First-principles data

manganese(II) telluride in I-4m2, no. 119 / PBEsol / largest local magnetic moment (spin contribution): 4.117 μ_B [observed: MnTe (P63/mmc): ordered moment 4.35 μB (single crystal, for Mn, single-crystal neutron diffraction at 90 K)]